Simulation summary

At the PET-OMAD-S+D3(BJ) (machine-learned potential) level, Ba4SSe3 (space group #65) (+2.4% (100) biaxial strain) shows a total energy per atom referenced to zero strain of 8.778 meV atom⁻¹ and an average in-plane stress (tensile positive) of 1.727 GPa. According to PET-OMat-S+D3(BJ) (machine-learned potential), Sc3In3Ga2N8 (space group #10) (-1.2% (010) biaxial strain) has a volume of 11 Å³ per atom. At the HSE06 level, K3TaSeTe3 (space group #160) (+1.6% uniaxial deformation along [1-100]) shows a computed minimum vertical band gap of 2.043 eV, a total energy per atom referenced to zero strain of -0.149 meV atom⁻¹ and a tension-positive uniaxial stress of -0.064 GPa. At the r²SCAN level, TiSn (space group #62) shows a volume of 20 Å³ per atom. According to GFN1-xTB (tight binding), Al3P2As (space group #156) (+1.5% uniaxial deformation along [1-100]) has a total energy per atom referenced to zero strain of 1.387 meV atom⁻¹ and a tension-positive uniaxial stress of 1.385 GPa. At the r2SCAN+D3(BJ) level, ZrS2 (space group P63mc) (+1.2% uniaxial strain along [0001]) shows a computed minimum vertical band gap of 1.901 eV. At the PBEsol level, TiPd2Sn (space group I4/mmm) shows a density of states within about 0.2 eV of the Fermi energy of 0.523 states/eV per atom, an average electron speed at the Fermi level of 2.847 10⁵ m/s, a G_H of 26.56 GPa, a polycrystalline Young's modulus (Hill) of 75.65 GPa, an elastic modulus C11 of 226.2 GPa and an elastic modulus C12 of 105.6 GPa. According to PBEsol, HfSiC2 (space group #186) has a bulk elastic modulus of 171 GPa. At the rVV10 level, Zr4Ta4Se3S (space group #107) shows a bulk elastic modulus of 80 GPa. According to mBEEF, Hf3Ge (space group #221) has a heat of formation of -0.3 eV per atom. According to PET-OMat-S (machine-learned potential), MgAg2SbS4 (space group #121) has a heat of formation of -0.4 eV per atom. At the r²SCAN level, KSrCO3F (space group P-6m2) (-1% biaxial strain in the (0001) plane) shows a lattice parameter a of 5.200 Å, a unit cell dimension c of 4.732 Å, a crystal density of 3.083 g cm⁻³, a mean NN distance of 1.832 Å, a shortest center-to-vertex distance in the K coordination polyhedron of 2.918 Å and a distance from K to its farthest first-shell neighbor of 3.002 Å. Experimentally, unstrained KSrCO3F (P-6m2) has a = 5.26, c = 4.696 Å. According to LDA, VAlB (space group #63) has a density of states within about 0.2 eV of the Fermi energy of 0.619 states/eV per atom. At the HSE06 level, MgMoN2 (space group P63/mmc) (+3% biaxial strain in the (10-10) plane) (remark: without LO-TO splitting) shows a highest Γ-point phonon frequency of 780 cm⁻¹. At the r²SCAN level, SrCa2LaNi (space group P4/mmm) (-0.75% biaxial strain in the (100) plane) shows a softest optical mode frequency at q = 0 (negative if unstable) of 53.22 cm⁻¹. At the TM level, CaSb2HfO6 (space group #146) shows a heat of formation of -2.4 eV per atom. At the HSE12s level, Ga4N3As (space group #25) shows a density of states within about 0.2 eV of the Fermi energy of 0.040 states/eV per atom. According to r²SCAN, NiZnAl (space group #131) has a heat of formation of -0.3 eV per atom. At the HSE06 level, CsIF6 (space group #166) (remark: without LO-TO splitting) shows a highest Γ-point phonon frequency of 591 cm⁻¹. At the r²SCAN level, Al3GaO4 (space group P1) shows a volume of 15 Å³ per atom. At the HSE03 level, Ta5Pd (space group #65) shows a volume of 17 Å³ per atom. According to r2SCAN+D3(BJ), BiNbO4 (space group #36) has an average electron effective mass of 1.03 mₑ. At the PBEsol level, MoAl2 (space group #10) shows a density of states within about 0.2 eV of the Fermi energy of 0.697 states/eV per atom, an intraband plasma frequency ω_p (isotropic average) of 4.583 eV and a bulk resistivity × MFP, directional mean of 10.76 10⁻¹⁶ Ω m². At the r²SCAN level, CaLaRhCu (space group Amm2) shows a bulk elastic modulus of 57 GPa.